Computed values

compound & space group & system & functional & remark & net magnetic moment [μB/atom] & experiment \\
\hline
BaTiMnP2O & Pmmm & - & GGA-PBEsol & - & 0.42 & - \\
NiPt5Fe2 & I4/mmm & (001) plane strained biaxially by -3.6%, remaining dimensions unchanged & LDA & - & 1.04 & - \\
VMnGa2 & F-43m & using the VMnAl2 cell parameters & GGA-PBEsol & - & 0.00 & - \\
TiVO3 & R3c & - & r²SCAN+rVV10 & not the ground state & 0.60 & - \\
NiSnO3 & R3c & - & GGA-PBEsol & not the ground state & 0.40 & - \\
La2GaFeO6 & R-3 & - & PBEsol+U & not the ground state & 0.50 & - \\
CdMoF6 & R-3 & using the ZnMoF6 cell parameters & GGA-PBEsol & - & 0.25 & - \\
NiCN2 & P-6m2 & pressurized to 8 GPa & LDA+U & - & 0.00 & - \\
SrMnSn & P4/nmm & using the BaMnSn cell parameters & r²SCAN+rVV10 & - & 0.00 & - \\
Ni3Pd & Fmmm & - & vdW-DF-cx & - & 0.58 & Ni0.75Pd0.25 (alloy, Fm-3m): saturation moment per atom = 0.59 μB \\
NiPtF6 & R-3 & under biaxial strain of +0.75% in the (10-10) plane & B1WC & - & 0.25 & unstrained NiPtF6 (LiSbF6 type, R-3): saturation moment per atom = 0.136 μB (4.2 K, magnetization vs 1/H) \\
L12 CrPd3 & - & - & HSE06 & not the ground state & 0.88 & - \\
OsHBr6 & C2/m & pressurized to 8 GPa & LDA & - & 0.00 & - \\
Co3Al & Fm-3m & - & r²SCAN & - & 1.22 & - \\
MnTe & Cmc21 & +2.4% uniaxial strain along [100] & PBE0-1/3 & - & 0.00 & - \\
VFe2Rh & I4/mmm & - & BEEF-vdW & doubtful & 1.01 & - \\